| Formula | Symmetry | Case | lab value | Functional | Calculated VBM–CBM gap [eV] |
|---|---|---|---|---|---|
| orthorhombic palladium disulfide | Pbca | on the r2SCAN structure | band gap 0.7 eV | CAM-B3LYP | 3.99 |
| K₂CuGa₃Se₆ | C2/c | - | - | B3LYP | 2.36 |